crystal & symmetry & system & method & remark & result & observed \\
\hline
IrPtSi$_{2}$ & P2$_{1}$/m & - & DFT (PBE) & - & theoretical energy gap 0.00 eV & - \\
IrO2 & P42/mnm & (110) surface, 12.8 Å film & RPBE & - & theoretical energy gap 0.00 eV & bulk IrO2 (rutile, P42/mnm): band gap 0 eV (metallic, no gap) \\
InGaO$_{3}$ & R$\bar{3}$ & neutral In$_{\mathrm{Ga}}$ center, 40-atom cell, chemical potentials of the pure elements & DFT (PBE) & - & defect formation enthalpy ΔH$_{f}$ 0.91 eV & - \\
Cu2InAlO4 & P-3m1 & (11-20) surface, 7.7 Å film & PBE+D3 & doubtful: it includes the strain energy of another functional's geometry & surface energy σ 0.97 J m-2 & - \\
KCo$_{2}$SbAs & I4mm & (1 0 0) face, 7.6 Å thick layer & DFT (PBEsol) & - & mean nearest-neighbour distance 2.509 Å; distance between the top and bottom atomic planes of the slab 6.212 Å; shortest nearest-neighbor distance 2.169 Å & - \\
antifluorite diiridium phosphide & - & (1 1 1) face, 12.9 Å thick layer & rev-vdW-DF2 & doubtful: it includes the strain energy of another functional's geometry & surface energy σ 2.21 J m-2 & - \\
Bi$_{3}$SbSeTe$_{5}$ & P1 & - & PET-OMat-S+D3(BJ) (machine-learned potential) & - & volume 32.7 Å3/atom & - \\
beta-nickel monoaluminide & - & (1 1 0) face, 10.1 Å thick layer & DFT (PBEsol) & - & surface energy σ 1.82 J m-2 & - \\
rock salt lutetium monobismuthide & Fm$\bar{3}$m & (0 0 1) face, 9.2 Å thick layer & DFT (PBEsol) & - & WF 3.92 eV & - \\
hexagonal tungsten mononitride & P$\bar{6}$m2 & - & DFT (PBEsol) & - & volume 10.1 Å3/atom & volume 10.23 Å³/atom (diffraction) \\
Pt$_{2}$CdZn & P4/mmm & In$_{\mathrm{Cd}}$ center, on 1 of 8 sublattice sites & DFT (PBEsol) & - & lattice parameter a 2.906 Å; cell length c 7.267 Å; average distance from the dopant site to its 12 nearest neighbors 2.880 Å; relative variation of the volume per atom 0.171 % & - \\
CdIn2Se4 & I-42m & - & revTPSS & - & theoretical energy gap 0.90 eV & CdIn2Se4 (α, P-42m): band gap 1.55 eV (indirect, photoconductivity) \\
PtIn$_{2}$ & Fm$\bar{3}$m & Mg$_{\mathrm{In}}$ center, x_Mg = 25% & DFT (PBE) & - & density of states N(E) averaged over approximately E$_{F}$ ± 0.4 eV 0.391 states/eV per atom & - \\
LaYO3 & P3m1 & (11-20) surface, 5.7 Å film & DFT (PBE) & - & mean nearest-neighbour distance 2.199 Å; distance between the top and bottom atomic planes of the slab 4.383 Å; shortest nearest-neighbor distance 2.077 Å & - \\
Sn2Se3S & - & sheet & HSE06 hybrid DFT & - & IP 6.57 eV & - \\
GaY2N3 & P3m1 & neutral Y vacancy (site 2 of 2), 24-atom cell & DFT (PBEsol) & - & average outward movement of the atoms coordinating the defect site 0.181 Å; greatest distance moved by any host atom 0.212 Å & - \\
TiRuIr$_{2}$O$_{8}$ & Cmm2 & neutral N$_{\mathrm{i}}$ center, 24-atom cell, chemical potentials of the pure elements & DFT (PBE) & - & defect formation enthalpy ΔH$_{f}$ 3.93 eV & - \\
Ge$_{2}$N$_{2}$O & Cmc2$_{1}$ & (0 1 0) face, 5.8 Å thick layer & DFT (PBEsol) & - & E$_{vac}$ − E$_{CBM}$ 4.82 eV & - \\
SnGe3Si8 & Cm & - & DFT (PBE) & - & average bond length from Ge to its 4 closest atoms 2.453 Å & - \\
Ni2InSb & Pmn21 & (100) surface, 5.7 Å film & AM05 & doubtful: it includes the strain energy of another functional's geometry & surface energy σ 1.38 J m-2 & - \\
WSiC$_{2}$ & P6$_{3}$mc & Bi$_{\mathrm{Si}}$ center, x_Bi = 12.5% & DFT (PBE) & - & lattice parameter a 3.142 Å; cell length c 11.43 Å; average distance from the dopant site to its 4 nearest neighbors 2.284 Å; relative variation of the volume per atom 3.617 % & - \\
Cd4Mg3ZnSe3Te5 & Pm & - & HSE06@PBE & - & theoretical energy gap 1.65 eV & - \\
W$_{3}$Ge$_{2}$Si$_{4}$ & C2/m & (1 0 0) face, 6.0 Å thick layer & PET-OMAD-S (machine-learned potential) & - & surface energy σ 2.67 J m-2 & - \\
alpha-plumbous oxide & P4/nmm & two-dimensional crystal, layer count 1 & DFT (PBE) & - & E$_{vac}$ − E$_{CBM}$ 1.96 eV & - \\